Calculated properties

Pt1 Rh2 W3 [P4/mmm] by DFT (PBEsol) -> volume 15 Å³ per atom
Ni5PtCu4Ga2 [C2/m] by DFT (PBEsol) -> volume 12 Å³ per atom
Cd1 Ir1 Sr2 [Cm], +2.25% biaxial strain in the (001) plane by DFT (PBEsol) -> volume 35 Å³ per atom
Ag1 Co1 S2 [R-3m] by DFT (r2SCAN) -> volume 17 Å³ per atom
Cd1 Cu2 Ge1 S2 Se2 [Fmm2], -1.2% biaxial strain in the (001) plane by PET-OMAD-S (machine-learned potential) -> volume 21 Å³ per atom
CrAl5 [P6322] by DFT (r2SCAN) -> volume 14 Å³ per atom
Hf1 Rh1 Si2 [Pmn2_1] by HSE12s -> volume 15 Å³ per atom
Ba3 O7 Ti2 [Fmm2] by rigid-ion Morse (force field) (remark: doubtful) -> volume 14 Å³ per atom
Be1 Cl4 Cu2 [I-42m], at 16 GPa by DFT (r2SCAN) -> volume 15 Å³ per atom
TaRe [Pm-3m] by AM05 -> volume 16 Å³ per atom
cubic antiperovskite Ca3GeO, +1.5% uniaxial strain along [001] by PET-OMat-S (machine-learned potential) -> volume 22 Å³ per atom [experiment: unstrained Ca3GeO (Pm-3m): volume 21.14 Å³/atom (diffraction)]
zincblende gallium nitride, +0.75% uniaxial strain along [111] by PET-OMat-S (machine-learned potential) -> volume 12 Å³ per atom [experiment: unstrained GaN (P63mc): volume 11.52 Å³/atom (diffraction)]
tungsten pentafluoride (WF5) [C2/c], -1.2% biaxial strain in the (001) plane by r2SCAN+rVV10 -> volume 13 Å³ per atom
LaPtSbO6 [P312], -0.8% biaxial strain in the (0001) plane by MACE-MPA-0 (machine-learned potential) -> volume 14 Å³ per atom
calcium hexafluoroplumbate (CaPbF6) [Fm-3m], at 4 GPa by DFT (PBEsol) -> volume 19 Å³ per atom
Ca1 In1 Li2 [Fm-3m] by r2SCAN-L -> volume 22 Å³ per atom